Formula	Symmetry	Case	Method	Remark	Result	expt.
Ti2FeIr2PdAl2	P-4m2	-	DFT-LDA	-	density of states within about 0.2 eV of the Fermi level 0.536 states/eV per atom; spin polarisation near the Fermi level 33.71 %; largest spin moment on one atom 0.645 μB	-
MnSn2	Pnnm	-	r2SCAN meta-GGA	not the ground state	density of states within about 0.2 eV of the Fermi level 0.506 states/eV per atom; spin polarisation near the Fermi level -38.95 %; largest spin moment on one atom 3.493 μB	MnSn2 (I4/mcm): ordered moment 2.33 μB (for Mn)
CuAl2-type Ta2Ni	I4/mcm	+2% biaxial strain in the (100) plane, other dimensions held	r²SCAN+SOC	-	density of states within about 0.2 eV of the Fermi level 0.881 states/eV per atom; energy relative to the unstrained cell 19.06 meV/atom; mean in-plane stress, positive in tension 9.540 GPa	-
WMo2Ta	P4/mmm	-	v2-sregTM	-	density of states within about 0.2 eV of the Fermi level 0.458 states/eV per atom; mean Fermi velocity 7.159 10⁵ m/s	-
MgMnCo2	P4/mmm	(001)-plane biaxial strain: -1.5%	TM	-	density of states within about 0.2 eV of the Fermi level 0.729 states/eV per atom; mean Fermi velocity 2.402 10⁵ m/s; spin polarisation near the Fermi level 47.66 %; largest spin moment on one atom 2.082 μB; energy relative to the unstrained cell 3.039 meV/atom; mean in-plane stress, positive in tension -3.393 GPa	-
Zr2S3Te	P3m1	-	r²SCAN+rVV10	-	density of states within about 0.2 eV of the Fermi level 0.220 states/eV per atom; shear modulus (Hill average) 18.50 GPa; Young's modulus (Hill average) 46.67 GPa; elastic constant C11 111.5 GPa; elastic constant C12 25.18 GPa; elastic constant C13 10.71 GPa	-
MgYPt2Al2	P-3m1	-	DFT (PBEsol)	-	density of states within about 0.2 eV of the Fermi level 0.478 states/eV per atom; shear modulus (Hill average) 46.83 GPa; Young's modulus (Hill average) 123.4 GPa; elastic constant C11 221.6 GPa; elastic constant C12 106.9 GPa; elastic constant C13 71.82 GPa	-
Sr2IrRhN2	Pmmm	-	r²SCAN+rVV10	-	density of states within about 0.2 eV of the Fermi level 0.315 states/eV per atom	-
PbSi2CGe2	P3m1	(11-20)-plane biaxial strain: +2%	r2SCAN meta-GGA	-	density of states within about 0.2 eV of the Fermi level 0.052 states/eV per atom; energy relative to the unstrained cell 9.248 meV/atom; mean in-plane stress, positive in tension 3.529 GPa	-
L21 HfPd2Sn	-	-	WC	-	density of states within about 0.2 eV of the Fermi level 0.411 states/eV per atom; mean Fermi velocity 5.230 10⁵ m/s	-
TiP-type zirconium monoarsenide	P6_3/mmc	-	r2SCAN meta-GGA	-	density of states within about 0.2 eV of the Fermi level 0.324 states/eV per atom	-
NiTaP2	P6_3/mmc	-	HISS	-	density of states within about 0.2 eV of the Fermi level 0.270 states/eV per atom	-
V2PtSi2	Immm	cell parameters taken from V2NiSi2	mBEEF	-	density of states within about 0.2 eV of the Fermi level 0.482 states/eV per atom	-
Ta3Ni	Pm-3n	-	MS-B86bl	-	density of states within about 0.2 eV of the Fermi level 0.963 states/eV per atom	-
TaRu3Al2	Cmmm	-	BEEF-vdW	-	density of states within about 0.2 eV of the Fermi level 0.343 states/eV per atom	-
L21 MnCo2Al	-	+1.6% (001) biaxial strain, out-of-plane dimension fixed	HSE06 hybrid DFT	-	density of states within about 0.2 eV of the Fermi level 0.344 states/eV per atom; spin polarisation near the Fermi level -24.22 %; largest spin moment on one atom 4.030 μB	-
V4GaPb	P4/mmm	-	SCAN	-	density of states within about 0.2 eV of the Fermi level 0.568 states/eV per atom	-
TiCuRhGa	F-43m	-	r²SCAN+SOC	-	density of states within about 0.2 eV of the Fermi level 0.752 states/eV per atom; mean Fermi velocity 3.027 10⁵ m/s	-
Ti5Ir3	P4/mmm	-	vdW-DF-C09	-	density of states within about 0.2 eV of the Fermi level 0.665 states/eV per atom	-
VPt2	I4/mmm	-	DFT (PBEsol)	-	density of states within about 0.2 eV of the Fermi level 0.719 states/eV per atom; mean Fermi velocity 3.102 10⁵ m/s	-
Ti3Si	I4/mmm	-	WC	-	density of states within about 0.2 eV of the Fermi level 0.937 states/eV per atom; mean Fermi velocity 2.553 10⁵ m/s	-
TaWPd2	P4mm	-	DFT-LDA	-	density of states within about 0.2 eV of the Fermi level 1.096 states/eV per atom; mean Fermi velocity 2.692 10⁵ m/s	-
RuSi2	Fm-3m	-	PBEsol+SOC	-	density of states within about 0.2 eV of the Fermi level 0.736 states/eV per atom	-
Sr2AgAuPd2Si4	C222	-	MS1	-	density of states within about 0.2 eV of the Fermi level 0.409 states/eV per atom	-